Ga$_3$AlN$_2$P$_2$ (space group Cm, monoclinic), (010) surface, 5.3 Å slab
functional: LDA
remark: doubtful: it includes the strain energy of another functional's geometry
surface energy: 1.19 J/m²

chalcostibite CuSbS$_2$ (space group Pnma, orthorhombic)
functional: PET-MAD-S 1.6 (machine-learned potential)
volume: 20.9 Å³ per atom
lab value: volume = 20.70 Å³/atom (diffraction)